First-principles data

r2SCAN meta-GGA predicts that RbAcPdO3 in C2/m has a G of 37.9 GPa, a tensile modulus of 96.7 GPa, a Poisson's coefficient ν of 0.28, a volumetric mass density of 7.26 g/cc, a bulk modulus under hydrostatic loading of 65.3 GPa and a universal anisotropy of 1.3.

r2SCAN meta-GGA gives black sodalite (Na4Al3Si3O12) a G of 30.0 GPa, a tensile modulus of 67.9 GPa, a Poisson's coefficient ν of 0.13, a volumetric mass density of 2.14 g/cc, a bulk modulus under hydrostatic loading of 30.7 GPa and a universal anisotropy of 0.16.

r2SCAN+U gives CoTi(PO4)2 in P-1, #2 a G of 47.4 GPa, a tensile modulus of 113 GPa, a Poisson's coefficient ν of 0.19, a volumetric mass density of 3.53 g/cc, a bulk modulus under hydrostatic loading of 59.5 GPa and a universal anisotropy of 0.46.

r2SCAN meta-GGA gives LiSr2InGe2 in Pnma, #62 a G of 34.2 GPa, a tensile modulus of 80.8 GPa, a Poisson's coefficient ν of 0.18, a volumetric mass density of 4.85 g/cc, a bulk modulus under hydrostatic loading of 42.0 GPa and a universal anisotropy of 0.16.

r2SCAN meta-GGA gives NiCu12Zn3 in P4/mmm, #123 a G of 54.1 GPa, a tensile modulus of 145 GPa, a Poisson's coefficient ν of 0.34, a volumetric mass density of 9.02 g/cc, a bulk modulus under hydrostatic loading of 156 GPa and a universal anisotropy of 2.0.

r2SCAN meta-GGA gives Pb4ScSb3O13 in R3m, #160 a G of 76.5 GPa, a tensile modulus of 194 GPa, a Poisson's coefficient ν of 0.27, a volumetric mass density of 8.10 g/cc, a bulk modulus under hydrostatic loading of 140 GPa and a universal anisotropy of 0.14.

In the lab, SrRuO3 (Pnma) shows a shear modulus of 60.1 GPa (sound velocities), a Young's modulus of 161 GPa (sound velocities) and a Poisson's ratio of 0.343 (polycrystal, 97% dense, ultrasonic pulse-echo). In the lab, SrRuO3 (orthorhombic perovskite, Pnma) shows a bulk modulus of 192 GPa (powder, 300 K, high-pressure XRD equation of state). In the lab, SrRuO3 (orthorhombic, Pnma) shows a density of 6.484 g/cm³. r2SCAN meta-GGA gives cubic monostrontium ruthenate in Pm-3m, #221 a G of 95.3 GPa, a tensile modulus of 244 GPa, a Poisson's coefficient ν of 0.28, a volumetric mass density of 6.43 g/cc, a bulk modulus under hydrostatic loading of 184 GPa and a universal anisotropy of 0.37.

r2SCAN meta-GGA predicts that Rb6TeO6 in R-3, #148 has a G of 14.6 GPa, a tensile modulus of 36.5 GPa, a Poisson's coefficient ν of 0.25, a volumetric mass density of 4.57 g/cc, a bulk modulus under hydrostatic loading of 23.5 GPa and a universal anisotropy of 2.3.

r2SCAN meta-GGA gives Y2PdAl in P4/mmm, #123 a G of 31.2 GPa, a tensile modulus of 82.5 GPa, a Poisson's coefficient ν of 0.32, a volumetric mass density of 5.74 g/cc, a bulk modulus under hydrostatic loading of 75.8 GPa and a universal anisotropy of 1.4.

r2SCAN meta-GGA gives Hf3Al in P63/mmc, #194 a G of 61.1 GPa, a tensile modulus of 155 GPa, a Poisson's coefficient ν of 0.27, a volumetric mass density of 11.5 g/cc, a bulk modulus under hydrostatic loading of 113 GPa and a universal anisotropy of 0.29.

r2SCAN meta-GGA gives EuCuSn2 in Cmcm a G of 31.2 GPa, a tensile modulus of 79.8 GPa, a Poisson's coefficient ν of 0.28, a volumetric mass density of 7.70 g/cc, a bulk modulus under hydrostatic loading of 58.8 GPa and a universal anisotropy of 0.31.

r2SCAN meta-GGA gives L12 Pt3Zn a G of 72.1 GPa, a tensile modulus of 196 GPa, a Poisson's coefficient ν of 0.36, a volumetric mass density of 18.3 g/cc, a bulk modulus under hydrostatic loading of 236 GPa and a universal anisotropy of 0.83.

r2SCAN meta-GGA predicts that Y3PdN in Cmcm, #63 has a G of 21.7 GPa, a tensile modulus of 60.5 GPa, a Poisson's coefficient ν of 0.39, a volumetric mass density of 6.13 g/cc, a bulk modulus under hydrostatic loading of 92.5 GPa and a universal anisotropy of 20.

r2SCAN meta-GGA predicts that Eu5Pd2 in C2/c, #15 has a G of 13.2 GPa, a tensile modulus of 34.5 GPa, a Poisson's coefficient ν of 0.30, a volumetric mass density of 7.28 g/cc, a bulk modulus under hydrostatic loading of 29.0 GPa and a universal anisotropy of 0.48.

r2SCAN meta-GGA gives TaZn5 in Cmmm, #65 a G of 63.1 GPa, a tensile modulus of 162 GPa, a Poisson's coefficient ν of 0.28, a volumetric mass density of 9.65 g/cc, a bulk modulus under hydrostatic loading of 123 GPa and a universal anisotropy of 0.55.

r2SCAN meta-GGA predicts that Rh6IrGa in P4/mmm, #123 has a G of 136 GPa, a tensile modulus of 350 GPa, a Poisson's coefficient ν of 0.28, a volumetric mass density of 13.2 g/cc, a bulk modulus under hydrostatic loading of 269 GPa and a universal anisotropy of 0.19.